First-principles data

compound	space group	theory	result	lab value
corundum-type Ti₂O₃	-	RPBE	cell parameter a 5.147 Å; c lattice constant 14.088 Å	a = 5.16, c = 13.57 Å
scheelite-type NaIO₄	-	PBEsol	cell parameter a 5.345 Å; c lattice constant 11.770 Å	a = 5.337, c = 11.947 Å (diffraction)
full-Heusler Co₂MnGe	-	optB88-vdW	cell parameter a 5.724 Å	a = 5.743 Å (L2_1 full Heusler)
K₂Hg(CN)₄	Fd3̄m	rev-vdW-DF2	cell parameter a 12.805 Å	a = 12.79 Å (H1_1 (spinel type), diffraction)
beta-NbPt₃	-	r²SCAN+D3	cell parameter a 4.874 Å; b-axis length 5.543 Å; c lattice constant 9.300 Å; lattice angle β 100.64 deg	b = 5.537 Å (on the paper's own axes)
HgIn₂S₄	Fd3̄m	vdW-DF2	cell parameter a 11.366 Å	a = 10.83 Å (spinel)
rock-salt LaSb	Fm-3m	B3LYP	cell parameter a 6.636 Å	a = 6.49 Å (powder, X-ray diffraction)
rock-salt NiO	-	B3LYP	cell parameter a 4.220 Å	a = 4.17 Å (rock-salt, paramagnetic phase, approximate)
inverse spinel CoFe₂O₄	Imma	BEEF-vdW	cell parameter a 5.982 Å; b-axis length 5.885 Å; c lattice constant 8.463 Å	-
B1 AgF	-	optB88-vdW	cell parameter a 4.967 Å	a = 4.93 Å (NaCl type)
spinel ZnGa2O4	Fd-3m	SCAN	cell parameter a 8.325 Å	a = 8.33 Å (spinel, X-ray diffraction)
CrVO4-type InVO₄	-	PBEsol	cell parameter a 5.735 Å; b-axis length 8.549 Å; c lattice constant 6.641 Å	a = 5.733, b = 8.501, c = 6.559 Å (powder XRD, on the paper's own axes)
rhombohedral B₄C	-	PBE+D3	cell parameter a 5.609 Å; c lattice constant 12.034 Å	a = 5.6, c = 12.12 Å (rhombohedral boron carbide, hexagonal axes, X-ray diffraction)
Ba₂InSbSe₅	Cmc2₁	r²SCANh	cell parameter a 4.313 Å; b-axis length 19.195 Å; c lattice constant 13.261 Å	a = 4.305, b = 18.968, c = 13.034 Å (153 K, X-ray diffraction, on the paper's own axes)
CeNi₂Al₃	P6/mmm	PBEsol	cell parameter a 5.232 Å; c lattice constant 3.998 Å	a = 5.329, c = 4.052 Å (polycrystal, powder X-ray diffraction)
Lu₅Ge₃	P6₃/mcm	PBE+D3	cell parameter a 8.209 Å; c lattice constant 6.117 Å	a = 8.24, c = 6.17 Å (hexagonal)
CsCl-type LaAg	-	r2SCAN	cell parameter a 3.817 Å	a = 3.815 Å (295 K)
defect chalcopyrite ZnGa₂S₄	-	revTPSS	cell parameter a 5.316 Å; c lattice constant 10.406 Å	a = 5.274, c = 10.44 Å (defect chalcopyrite, 298 K, structure uncertain)
α-Mg₃Bi₂	-	optB88-vdW	cell parameter a 4.685 Å; c lattice constant 7.452 Å	a = 4.666, c = 7.401 Å (D5_2 (La2O3 type))
Pb₅Ge₃O₁₁	P3	r²SCAN+D3	cell parameter a 10.205 Å; c lattice constant 10.655 Å	a = 10.19, c = 10.624 Å (ferroelectric, trigonal P3)
Nb2AlC MAX phase	P63/mmc	PBE0	cell parameter a 3.113 Å; c lattice constant 13.799 Å	a = 3.107, c = 13.888 Å (polycrystal, aluminium-poor samples)
NaI	Fm3̄m	BEEF-vdW	cell parameter a 6.537 Å	a = 6.46 Å (300 K)
Bi₃O₄Cl	C2/c	revTPSS	cell parameter a 19.257 Å; b-axis length 5.693 Å; c lattice constant 5.700 Å; lattice angle β 106.50 deg	-
Ruddlesden-Popper Ba₃Zr₂S₇	P4₂/mnm	PBE	cell parameter a 7.147 Å; c lattice constant 25.413 Å	a = 7.071, c = 25.418 Å (n=2 Ruddlesden-Popper, tetragonal, single crystal, 100 K, single-crystal X-ray diffraction)